formula & space group & system & observed & theory & remark & theoretical band gap [eV] \\
\hline
zinc-blende CdS & - & uniaxially strained by +2% along [001], zero transverse strain & unstrained CdS (sphalerite, F-43m): band gap = 2.42 eV (298 K) & HISS & - & 2.50 \\
rhombohedral BiSbSe3 & R3m & under 3 GPa pressure & - & HSE06+D3(BJ) & doubtful: the gap is so narrow that the bands may be crossed or inverted & 0.07 \\
rhombohedral InBPSb & R3m & -1.5% uniaxial strain parallel to [0001] & - & DFT-HSE06 & - & 1.15 \\
hexagonal InNi3 & P6_3/mmc & ε_biax = +4.5% in the (11-20) plane, all other strains zero & unstrained InNi3 (P63/mmc): band gap = 0 eV (a metal, no gap) & vdW-DF & - & 0.00 \\